Computed values

* Ga2InN3 (I-4m2), +2% uniaxial strain parallel to [001]: PBEsol effective mass of electrons 0.08 m_0
* MoLaNaO5 (P4/nmm): PET-MAD-S 1.6 (machine-learned potential) lowest ω_opt(Γ) (< 0 if imaginary) -63.13 cm^-1
* ZnCaO2 (P3m1), (0001) in-plane biaxial strain of -2%: PBEsol strain energy 8.721 meV/atom, average in-plane normal stress (+ tensile, − compressive) -5.969 GPa
* SiSI2 (C2/m): vdW-DF atomic volume 35.1 Å³ per atom
* AlScY6N8 (C2/m): PET-OMat-S (machine-learned potential) lowest ω_opt(Γ) (< 0 if imaginary) -81.47 cm^-1
* Ni3CoSi8 (Pm-3m): PBEsol atomic volume 12.8 Å³ per atom
* Hg2AsCl (R3m): LDA enthalpy of formation -0.17 eV atom⁻¹
* Sc2Y3AlN6 (P2/m): SevenNet-l3i5 (machine-learned potential) (remark: without LO-TO splitting) highest Γ-point phonon frequency 616 cm^-1
* RuNi3Ge4 (Pm), +3.6% uniaxial strain along [001], other dimensions held: r2SCAN theoretical E_g 0.00 eV
* HgPbTe2 (R-3m), pressure: 4 GPa: LAK average DOS within approximately ±0.2 eV of the Fermi level 0.316 states/eV per atom, Fermi-surface average of v_F 7.066 10⁵ m/s
* W2TaN3 (P-6m2): PET-OMat-S (machine-learned potential) enthalpy of formation -0.53 eV atom⁻¹
* TiZrHf2O8 (P-4m2), (001) in-plane biaxial strain of +0.8%: PBE theoretical smallest valence-to-conduction band gap at the same k-point 2.491 eV
* La3TiAl2O9 (Cmmm), +1.6% biaxial strain in the (001) plane, other dimensions held: WC net magnetization 0.06 μB/atom
* SnHfO4 (Cmmm): PBE atomic volume 12.7 Å³ per atom
* γ-P3N5 (Imm2), -1.2% biaxial strain in the (001) plane: PBEsol+D3(BJ) effective mass of electrons 0.94 m_0
* CdI2-type FeBr2 (P-3m1), +1% uniaxial strain along [11-20]: rev-vdW-DF2 ⟨ε_⊥⟩ -0.253 %
* Zr3Al (Pm-3m): AM05 (remark: doubtful) Fermi-surface average of v_F 3.409 10⁵ m/s
* body-centered cubic niobium: r2SCAN atomic volume 18.0 Å³ per atom; vs experiment: volume 18.07 Å³/atom (diffraction)
* SbFeO3 (R3c), +1% biaxial strain in the (0001) plane: revTPSS max. atomic spin moment m_s 3.770 μB
* Ga4AlP5 (Cm), +1% biaxial strain in the (001) plane: PBEsol directionally averaged hole effective mass (harmonic mean) 0.212 m_0
* AlGaN2 (P3m1), (0001) in-plane biaxial strain of -0.8%: HSE06@PBE theoretical smallest valence-to-conduction band gap at the same k-point 4.045 eV
* alumina (Al2O3) (R3m), +2.4% uniaxial strain parallel to [0001]: PBEsol (remark: without LO-TO splitting) highest Γ-point phonon frequency 871 cm^-1; vs experiment: unstrained Al2O3 (corundum, R-3c): highest zone-centre phonon 751 cm⁻¹ (ceramic, Raman backscattering)
* Pd2SrAs2 (I4/mmm), under biaxial strain of +3% in the (001) plane, other dimensions fixed: PET-OMat-S (machine-learned potential) strain energy 17.58 meV/atom, average in-plane normal stress (+ tensile, − compressive) 4.278 GPa
* IrRu3 (Pmm2), (010) in-plane biaxial strain of +1.5%: PBEsol theoretical E_g 0.00 eV
* brookite TiO2 (Pbca), -3% biaxial strain in the (001) plane: GFN1-xTB (tight binding) atomic volume 9.2 Å³ per atom; vs experiment: unstrained TiO2 (Pbca): volume 10.72 Å³/atom (diffraction)
* SnNiTh (F-43m): r2SCAN directionally averaged hole effective mass (harmonic mean) 0.358 m_0
* KLaFeTaO6 (F-43m): PET-OMat-S (machine-learned potential) atomic volume 12.4 Å³ per atom
* chalcostibite-type copper antimony diselenide, (001) in-plane biaxial strain of -1.5%: r2SCAN directionally averaged hole effective mass (harmonic mean) 1.053 m_0, strain energy 3.153 meV/atom, average in-plane normal stress (+ tensile, − compressive) -1.324 GPa
* CdNaAsO4 (Pnma): r2SCAN (remark: doubtful: it includes the strain energy of another functional's geometry) enthalpy of formation -1.64 eV atom⁻¹
* InScGaN3 (Imm2): PET-OMAD-S (machine-learned potential) enthalpy of formation -0.64 eV atom⁻¹
* Zr6Ba2BCl17 (I4/m), pressure: 1 GPa: PBEsol volume change -4.717 %
* scandium tantalate (ScTaO4) (Cmmm), in the AlTaO4 lattice: GW (G0W0 from PBEsol) theoretical smallest valence-to-conduction band gap at the same k-point 4.304 eV